Sn2GeSiO8 (C2/m) was studied in SevenNet-0+D3(BJ) (machine-learned potential), where its energy of formation equals -1.95 eV per atom. Ca2CoO3 (Immm) was studied in r²SCAN, where its density equals 4.238 g/cm³, its mean distance to the nearest neighbour equals 2.028 Å, its lattice constant a equals 3.289 Å, its lattice constant b equals 3.660 Å, its lattice constant c equals 12.18 Å and its mean distance from the Co site to its 4 nearest neighbours equals 1.887 Å. sodium silicide (P3m1) was studied in rev-vdW-DF2, where its volume equals 26.0 Å³ per atom. In experiments on NaSi (C2/c), the volume is 24.23 Å³/atom (293 K, diffraction). Ta2Ti2GeSi (P4mm) (shear strain of +1.5% between the [110] and [001] directions) was studied in LDA, where its calculated band gap equals 0.00 eV. Y2Ni2Te (P-6m2) (under biaxial strain of +1% in the (0001) plane) was studied in HSE06, where its volume equals 22.5 Å³ per atom. LaCuAlGa2 (Fmm2) was studied in optB88-vdW, where its density of states within about 0.4 eV of the Fermi level equals 0.337 states/eV per atom. Within HSE06, Cu2ZnSiS2Se2 (Fmm2) (under biaxial strain of -2% in the (001) plane) is found to have a volume of 19.5 Å³ per atom. Sn2PtS5Se (P3m1) was studied in rVV10, where its energy of formation equals -0.44 eV per atom.